First-principles data

PBE+D3(BJ) run on HgPbSeTe [P6_3mc, #186], +1.6% biaxial strain in the (0001) plane finished: volume = 35.8 Å³/atom
rev-vdW-DF2 run on FeNiSe2 [P-4m2, #115] (remark: not the ground state) finished: volume = 17.9 Å³/atom
PBE+D3(BJ) run on Cd2Hg2STe3 [Pm], -1.2% biaxial strain in the (100) plane finished: volume = 32.2 Å³/atom
DFT (PBEsol) run on Ca2VN3 [C2/c] finished: volume = 13.7 Å³/atom [experiment: volume 14.09 Å³/atom (293 K, diffraction)]
PET-OMat-S (machine-learned potential) run on Ni2Sc2N3Cl3 [P-6m2, #187] finished: volume = 15.3 Å³/atom
DFT (PBE) run on Ni5Mg2B2Ge [P4/mbm, #127] finished: volume = 11.2 Å³/atom
PET-MAD-S 1.6 (machine-learned potential) run on AlGaAsP [Pm, #6] finished: volume = 21.6 Å³/atom
DFT (PBEsol) run on PdFe3Li3O8 [R-3m, #166] finished: volume = 9.8 Å³/atom